DFT results

Crystal	Space group	System	Functional	Remark	Result	experiment
Sn2SiGeSe2S6	-	sheet	HSE06@PBE	-	calculated electronic band gap 1.20 eV	-
NiPtSi₂	Pmn2₁, No. 31	(010) slab, 10.8 Å thick film	GGA-PBE	-	surface energy 1.72 J/m²	-
Pb₂SnLa	P4/mmm, No. 123	-	rev-vdW-DF2	-	formation energy from the elements -0.47 eV atom⁻¹	-
Hf2NP	R-3m	(11-20) surface, 5.1 Å film	PET-OMat-S (machine-learned potential)	-	surface energy 1.62 J/m²	-
PdSeS	Pca2₁, No. 29	(100) slab, 8.5 Å thick film	HSE03	doubtful: the step to a band edge, which was taken from another method's bands, may not hold here	conduction band minimum below the vacuum level 5.25 eV	-
Sn₂CuAg₅	Pmm2, No. 25	-	PET-OMat-S (machine-learned potential)	-	formation energy from the elements 0.01 eV atom⁻¹	-
Zr₂Hf₂CN₃	R3̄m, No. 166	substitutional Sn impurity at the Zr site (Sn_{Zr}), 1/8 substitution	r²SCAN	-	substitution energy 6.63 eV	-
HgBaGeSe₄	Ama2, No. 40	substitutional B impurity at the Ge site (B_{Ge}), 1/4 substitution	PBE+D3(BJ)	-	calculated widest gap in the density of states around E_F 1.279 eV; calculated electronic gap between occupied and empty levels 0.062 eV	undoped HgBaGeSe4 (orthorhombic, Ama2): band gap = 2.49 eV
alpha-PbO2-type GeO2	Pbcn	-	GGA-PBEsol	-	highest Γ-point phonon frequency of the simulation cell 784.1 cm⁻¹	-
hexagonal CoBaO₃	-	-	r²SCAN	-	net magnetic moment μ 0.20 μB per atom	-
InI	-	thin (001)-oriented layer, ca. 12 Å thick, outermost indium exchanged for thallium	HSEsol	-	calculated electronic band gap 2.01 eV	-
ordered Hf₀.₈Ti₀.₂Se₂	C2/m, No. 12	nanosheet, 1 layer thick	r2SCAN+D3(BJ)	-	calculated minimum direct band gap 0.442 eV	-
ordered GaP₀.₂₅As₀.₇₅	R3m, No. 160	(112̄0) slab, 10.1 Å thick film	HSE03	-	conduction band minimum below the vacuum level 4.00 eV	-
2H-AlCuO₂	P6₃/mmc, No. 194	(112̄0) slab, 7.2 Å thick film	optB88-vdW	-	valence band maximum below the vacuum level 5.10 eV	-
Sn₃TeSe₅	-	nanosheet	HSE06@PBE	doubtful	valence band maximum below the vacuum level 6.15 eV	-
Ge₄BiSb₃Te₁₀	Pm, No. 6	-	r²SCAN	doubtful: the k-mesh, or the interpolation on it, may be too coarse	mixing enthalpy with respect to Cm Ge₂Sb₂Te₅ and Cm Ge₂Bi₂Te₅ 2.092 meV/atom	-
WSeTe	P3̄m1, No. 164	nanosheet, N = 2 layers	GLLB-SC	-	calculated minimum direct band gap 1.008 eV	-
GaBNSb	R3m, No. 160	neutral interstitial H atom (Hᵢ), 28-atom host supercell	rev-vdW-DF2	-	DOS within ~0.4 eV of E_F 0.126 states/eV per atom	-
cubic SnBaO₃	-	-	PET-OMat-S (machine-learned potential)	-	cell volume per atom 14.7 A^3/atom	volume = 13.87 Å³/atom (diffraction)
Ga₆P₂NAs₃	P31m, No. 157	-	r²SCAN	-	mixing enthalpy with respect to P3m1 Ga₂PAs and P3m1 Ga₂NAs -26.69 meV/atom	-
PbSnSi₃Ge₅	Cm, No. 8	-	DFT-LDA	-	cell volume per atom 23.3 A^3/atom	-
Mo₂WNbS₈	Pmm2, No. 25	neutral vacancy on the Mo sublattice (V_{Mo}) (site 1 of 2), 24-atom host supercell	rev-vdW-DF2	doubtful: the cell, or its vacuum, may be too small for this result	DOS within ~0.4 eV of E_F 0.183 states/eV per atom	-
ordered HgTe₀.₇₅Se₀.₂₅	P4̄3m, No. 215	-	GGA-PBE	-	cell length a 6.562 Å	-
InSbSeTe2	Pm	-	PET-MAD-S 1.6+D3(BJ) (machine-learned potential)	-	polycrystalline shear modulus in the Voigt-Reuss-Hill approximation 15.74 GPa; polycrystalline Young's modulus (Hill) 40.59 GPa; highest Γ-point phonon frequency of the simulation cell 194.4 cm⁻¹; ν_VRH 0.289; v_L (polycrystal) 2.885 km/s; aggregate shear-wave velocity V_S 1.571 km/s	-
beta-Si3N4	P63/m	neutral Si vacancy, 28-atom cell	r2SCAN+D3(BJ)	-	net spin magnetisation per cell 4 μ_B; largest atomic spin magnetic moment 0.724 μ_B	-
MgCd2SeTe2	Cm	(010) surface, 6.7 Å film	HSE06@PBE	-	calculated electronic band gap 2.57 eV	-
AlCuTi₂	Pmmm, No. 47	(110) slab, 4.6 Å thick film	r²SCAN	-	average nearest-neighbour interatomic distance 2.579 Å; shortest interatomic contact 2.524 Å	-
MoW3O12	Im-3m	-	r²SCAN	-	polycrystalline shear modulus in the Voigt-Reuss-Hill approximation 134.2 GPa; polycrystalline Young's modulus (Hill) 341.4 GPa; highest Γ-point phonon frequency of the simulation cell 1038 cm⁻¹; ν_VRH 0.272; v_L (polycrystal) 8.197 km/s; aggregate shear-wave velocity V_S 4.587 km/s	-
In₄CdZnS₈	F4̄3m, No. 216	-	MACE-MPA-0 (machine-learned potential)	-	cell volume per atom 22.8 A^3/atom	-
ZnCdGeO₄	Pmma, No. 51	-	GGA-PBEsol	-	Θ_D (elastic) 454.5 K	-
HfO2	P42/nmc	F substituting for O, 1 in 16	r²SCAN	-	cell length a 3.577 Å; c lattice constant 5.145 Å; mean dopant–neighbour distance over the 2 closest atoms 2.123 Å; relative change in volume per atom 0.346 %	-
ordered Sn₀.₂Si₀.₃Ge₀.₅	Cm, No. 8	neutral vacancy on the Sn sublattice (V_{Sn}) (site 1 of 2), 30-atom host supercell	GGA-PBEsol	-	DOS within ~0.4 eV of E_F 0.217 states/eV per atom	-